rhombohedral Sb2Te3 (R-3m), -1% isotropic strain within the (0001) plane / PBE+D3(BJ) / energy difference ΔE with respect to the unstrained lattice 1.447 meV atom⁻¹ / average in-plane stress (tensile positive) -0.741 GPa
cubic CsBr (Fm-3m), keeping the CsI lattice / HSE06@PBE / theoretical bandgap energy 5.1 eV; vs experiment: unstrained CsBr (Pm-3m): band gap = 7.5 eV (mean value)
LaTiSi2 (Pmn21), +1% biaxial strain in the (001) plane / PET-OMAD-S (machine-learned potential) / mean atomic volume 19 Å³ per atom
cubic ordered Sn0.25Si0.75C (P-43m), 8 GPa / HSE06@PBE / theoretical bandgap energy 2.6 eV
ZrTiS4 (P-4m2), at 2 GPa / PBE0 / theoretical minimum direct energy gap 1.912 eV
Fe3PtNi8 (Pmmm), +1.5% biaxial strain in the (001) plane / PBEsol / theoretical bandgap energy 0.0 eV
tetragonal Zn3CdSe2Te2 (P-4m2) / PBE / crystal density 5.351 g/cm^3 / avg. NN distance rNN 2.598 Å / a-axis lattice constant 4.290 Å / c lattice constant 12.17 Å / ⟨d⟩ from the Se site to its 4 NNs 2.534 Å
Ruddlesden-Popper Sr2TiO4 (I4/mmm), at 4 GPa / PBE / a-axis lattice constant 3.882 Å / c lattice constant 12.53 Å / crystal density 5.049 g/cm^3 / avg. NN distance rNN 2.100 Å / ⟨d⟩ from the Ti site to its 6 NNs 1.959 Å; vs experiment: Sr2TiO4 (I4/mmm) at ambient pressure: a = 3.884, c = 12.6 Å (diffraction), density = 4.7 g/cm³
zinc-blende CdTe (F-43m), at 4 GPa / PBEsol (remark: doubtful) / mean high-frequency relative permittivity 8.861; vs experiment: CdTe (zincblende, F-43m) at ambient pressure: electronic permittivity = 7.2 (300 K)
GeSb2Se2Te2, nanosheet, uniaxial strain εyy = +1%, y in-plane and ⊥ shortest lattice vector / HSE06@PBE / theoretical minimum direct energy gap 1.002 eV
B2NSb (P-6m2) / LDA / lowest zone-center optical phonon frequency (negative if imaginary) -359.5 cm^-1
monoclinic AgLi4F5 (C2/m), (001) biaxial strain, ε∥ = +1.5%, ε⊥ = 0 / PBE / theoretical minimum direct energy gap 2.844 eV
orthorhombic AgNiY2Mg (Cmmm), +3% isotropic strain within the (100) plane / BLYP (remark: doubtful) / density of electronic states g(E) within roughly 0.2 eV on either side of the Fermi level 0.830 states/eV per atom
4H-SiC / PW91 / mean atomic volume 10 Å³ per atom; vs experiment: SiC (R3m): volume = 10.33 Å³/atom (diffraction)
orthorhombic VTaS5 (Pmm2), 6 GPa / PBE (remark: doubtful) / net spin moment 0.1 μB per atom
trigonal NiCo2V3Si3 (P3m1) / PET-OMat-S (machine-learned potential) / mean atomic volume 14 Å³ per atom